Within r2SCAN meta-GGA, La3MnGaS7 (P6_3) is found to have an avg. Bader charge (La) of 1.96 e, an avg. Bader charge (Mn) of 1.21 e, an avg. Bader charge (Ga) of 1.31 e and an avg. Bader charge (S) of -1.20 e. Within r2SCAN shifted to the HSE06 gap, RbLiHfF6 (P-31c) is found to have a n⊥c (λ = 589 nm) of 1.42 and a nc(589 nm) of 1.41. Na2NiSe2 (Cmc21) was studied in r2SCAN meta-GGA, where its r2SCAN Eg w/o SOC equals 0.70 eV. SrPdAuGa2 (I-4m2) was studied in r2SCAN meta-GGA, where its density of states at the Fermi level with spin-orbit coupling equals 0.40 per eV per atom. Within r2SCAN meta-GGA, RbAg3Cd4F12 (Im-3) is found to have a conduction-band density-of-states effective mass of 0.46 m₀, a conduction-band effective DOS at 300 K of 7.9e+18 cm^-3, an E_CB2 − E_CB1 of 3.82 eV, a hole effective mass mh* of 31 m₀, a density-of-states mass md* for holes of 24 m₀ and a Nv at 300 K of 3e+21 cm^-3. Within r2SCAN+rVV10, TaTe4I (P-1) is found to have a number of electrons in occupied 5d states per Ta atom of 4.1, a number of electrons in occupied 5s states per Te atom of 1.9, an occupied Te 5s band centre relative to the VBM of -10.97 eV, a number of electrons in occupied 5p states per Te atom of 4.0, an occupied Te 5p band centre relative to the VBM of -2.75 eV and a number of electrons in occupied 5p states per I atom of 5.3. Sr3Zn2Al4 (P-6m2) was studied in r2SCAN meta-GGA, where its plasma energy ħω_p equals 3.51 eV, its vF,rms equals 5.05 ×10⁵ m/s, its ρλ equals 22.5 ×10⁻¹⁶ Ω m², its smallest principal plasma frequency equals 3.26 eV, its largest intraband plasma frequency equals 3.95 eV and its best-axis ρλ equals 18.1 ×10⁻¹⁶ Ω m². Within r2SCAN meta-GGA, Er2RuIn (P4/mmm) is found to have a color coordinate L* of 75, a CIELAB a* of 2, a b* of -1 and a CIELAB chroma of 2. Within r2SCAN meta-GGA, RbTi2SbO6 (C2/c) is found to have a Ti–O nearest-neighbor distance of 1.75 Å, a Sb–O nearest-neighbor distance of 1.98 Å and a Rb–O nearest-neighbor distance of 2.74 Å. Within r2SCAN meta-GGA, LuTl3 (Pm-3m) is found to have a mean atomic volume of 25.8 Å³/atom. In experiments on it, the volume is 25.18 Å³/atom (diffraction). C15H11Cl2NOS (P-1) was studied in r2SCAN+rVV10 shifted to the HSE06 gap, where its n (λ = 589 nm, E at 29° to b) equals 1.78, its index of refraction at 589 nm for light polarized 19° from the c-axis equals 1.89 and its refractive index at 589 nm in a direction 56° from the a axis equals 2.00. The 99Ru Mössbauer spectrum of Zr5Ru6Sb (Immm) was studied in r2SCAN meta-GGA, where its average isomer shift relative to Ru metal equals -0.26 mm/s. TiRuPtGa (I-4m2) was studied in r2SCAN meta-GGA, where its average interband contribution to Im(ε) in the 800–2500 nm range equals 9.8. Within r2SCAN+rVV10, Ag2Te3 (Fdd2) is found to have an Ag–Te nearest-neighbor distance of 2.81 Å. Pt2VS6 (P-1) was studied in r2SCAN+rVV10, where its total magnetic moment per atom equals 0.11 μB per atom. Within r2SCAN meta-GGA, Nb3Au2 (I4/mmm) is found to have a number of electrons in occupied 4d states per Nb atom of 4.3, an EF-referenced center of mass of the occupied Nb 4d partial DOS of -1.99 eV, a number of electrons in occupied 5d states per Au atom of 9.6 and an EF-referenced center of mass of the occupied Au 5d partial DOS of -5.14 eV.